GFN1-xTB (tight binding) run on GaAlP2 (P3m1), -1% uniaxial strain along [0001] finished: atomic volume = 21.8 Å^3/atom
PBEsol run on pyrite-type MgSe2 finished: atomic volume = 22.1 Å^3/atom
SevenNet-l3i5 (machine-learned potential) run on trigonal HfZrCAs (P3m1, #156) (remark: doubtful: it relaxed to a cell whose proportions differ from the given one's by over 8%) finished: atomic volume = 16.4 Å^3/atom
r2SCAN run on fluorite-type lanthanum dihydride finished: atomic volume = 15.2 Å^3/atom [measured: volume 15.17 Å³/atom (diffraction)]
PBE+D3 run on tetragonal rubidium superoxide (I4/mmm, #139) finished: atomic volume = 21.0 Å^3/atom [measured: volume 21.23 Å³/atom (diffraction)]
PET-OMAD-S (machine-learned potential) run on tetragonal RhPt (P4/mmm, #123) finished: atomic volume = 14.2 Å^3/atom
PET-MAD-S 1.6 (machine-learned potential) run on YScGaN3 (P3m1), -1.5% biaxial strain in the (0001) plane finished: atomic volume = 11.4 Å^3/atom
LDA run on rhombohedral NaNGeO (R3m, #160) finished: atomic volume = 16.2 Å^3/atom
PBE run on trigonal Al3PN2 (P3m1, #156) finished: atomic volume = 13.5 Å^3/atom
GFN1-xTB (tight binding) run on wurtzite silicon carbide, ε_biax = -0.8% in the (0001) plane finished: atomic volume = 11.2 Å^3/atom [measured: unstrained SiC (P63mc): volume 10.34 Å³/atom (diffraction)]
PBEsol run on chalcopyrite copper indium telluride, pressurized to 3 GPa finished: atomic volume = 28.1 Å^3/atom [measured: CuInTe2 (I-42d) at ambient pressure: volume 29.33 Å³/atom (diffraction)]
Stillinger-Weber (force field) run on tetragonal ZnHgTe2 (P-4m2, #115) finished: atomic volume = 30.9 Å^3/atom
PBEsol run on trigonal ScGaN2 (P3m1, #156) finished: atomic volume = 12.8 Å^3/atom
LDA run on bcc molybdenum, pressurized to 10 GPa finished: atomic volume = 14.7 Å^3/atom [measured: Mo (Im-3m) at ambient pressure: volume 15.58 Å³/atom (diffraction)]
PBE run on rutile hafnium dioxide (P4_2/mnm, #136) finished: atomic volume = 12.9 Å^3/atom [measured: HfO2 (P21/c): volume 11.53 Å³/atom (diffraction)]
PBEsol run on rhombohedral perovskite lanthanum aluminum oxide, pressurized to 3 GPa finished: atomic volume = 10.6 Å^3/atom [measured: LaAlO3 (R-3c) at ambient pressure: volume 11.05 Å³/atom (diffraction)]